Calculated properties

Formula  Symmetry  Case  Theory  Result  experimental value
Ti₂PdPtGe₂  P4̄m2  -  BEEF-vdW  average volume per atom 18.0 A^3/atom  -
MgZnSn2As4  I-4  +2% biaxial strain in the (100) plane, other dimensions held  DFT-HSE06  computed minimum vertical band gap 0.720 eV; E_strained − E_unstrained 7.996 meV/atom; average in-plane normal stress (+ tensile, − compressive) 2.367 GPa  -
CsHBrI  Pm  -  DFT-r2SCAN  static dielectric constant κ 6.6  -
SrCaAgP  F4̄3m  -  DFT-HSE06  computed E_g 0.26 eV  -
CoCu5  P4/mmm  +0.75% uniaxial strain along [001]  PBEsol+DMFT  computed E_g 0.00 eV  -
FePdRhGe  F4̄3m  -  DFT (LDA)  computed E_g 0.00 eV  -
Sc₄BiSb₃S₄  I4mm  -  DFT-PBEsol  computed E_g 0.00 eV  -
BeO  P42/mnm  +4.5% uniaxial strain along [100]  DFT (LDA)  static dielectric constant κ 6.9  unstrained BeO (P63mc): static permittivity = 7.35 (293 K, dielectric measurement at 2 MHz)